hexagonal Au$_{2}$VCS [P-6m2], in the Tl$_{2}$VCS lattice | LDA | theoretical VBM–CBM gap 0.00 eV
trigonal MgHgZnS$_{3}$ [P3m1] | PBEsol | volume per atom 17.9 Å³ per atom
rhombohedral MgSnO$_{3}$ [R-3], ordered R-3 structure with 62% unlike-atom pairs | rigid-ion Morse (force field) | volume per atom 11.6 Å³ per atom
wurtzite ZnTe | Stillinger-Weber (force field) | bulk modulus B$_{0}$ 51 GPa; vs lab value: ZnTe (zincblende, F-43m): bulk modulus 51 GPa
trigonal CuAgInSn [P3m1], +2% biaxial strain parallel to (10-10) | PBEsol | volume per atom 21.1 Å³ per atom
trigonal SiGe [P3m1], under uniaxial strain of +1.5% in the [0001] direction | PBEsol | unit-cell edge length a 3.906 Å | c-axis length 19.67 Å | density ρ 3.860 g/cm³ | average nearest-neighbor distance ⟨d$_{NN}$⟩ 2.403 Å | minimum first-shell distance around Si 2.388 Å | longest Si–neighbour distance in the first coordination sphere 2.439 Å
NiAs-type FeO | HSE06 | highest spin moment of any atom 3.452 μ_B; vs lab value: FeO (Fm-3m): ordered moment 4.03 μB (for Fe, for the composition Fe₀.₉₉O, at 8 K, by neutron diffraction, on a powder)
tetragonal ZrHfO$_{4}$ [P-4m2], +1% biaxial strain parallel to (001) | PET-MAD-S 1.6 (machine-learned potential) | lowest zone-centre optic mode frequency (negative when imaginary) 35.19 cm⁻¹
monoclinic Ga$_{2}$NAs [Cm] | r²SCAN+rVV10 (remark: doubtful: it includes the strain energy of another functional's geometry) | formation energy -0.27 eV/atom
zinc-blende ZnS [F-43m] | PBE (remark: without LO-TO splitting) | highest-frequency Γ mode without LO–TO splitting 261 cm⁻¹; vs lab value: highest zone-centre phonon 277 cm⁻¹ (Raman scattering at room temperature)
cubic SrHfO$_{3}$ [Pm-3m], in the SrTiO$_{3}$ lattice | PBE (remark: without LO-TO splitting) | highest-frequency Γ mode without LO–TO splitting 780 cm⁻¹
rhombohedral CaLa$_{2}$HfZn$_{4}$ [R-3m] | MACE-MPA-0 (machine-learned potential) | bulk modulus B$_{0}$ 50 GPa
hexagonal AlC [P6$_{3}$/mmc] | PBE | density ρ 2.798 g/cm³ | average nearest-neighbor distance ⟨d$_{NN}$⟩ 2.013 Å | unit-cell edge length a 3.487 Å | c-axis length 4.395 Å | Al-site bond length averaged over the 5 nearest neighbours 2.087 Å
orthorhombic K$_{2}$NaGaAs$_{2}$ [Ibam], -2% biaxial strain parallel to (001) | PBEsol (remark: doubtful) | average high-frequency dielectric constant 7.736 | directionally averaged long-wavelength refractive index 2.781
orthorhombic Cu$_{2}$ZnPbS$_{4}$ [Pmn2$_{1}$] | PET-OMAD-S (machine-learned potential) | formation energy -0.38 eV/atom
B1 ZrN | RPBE | volume per atom 12.3 Å³ per atom; vs lab value: volume 11.99 Å³/atom (diffraction)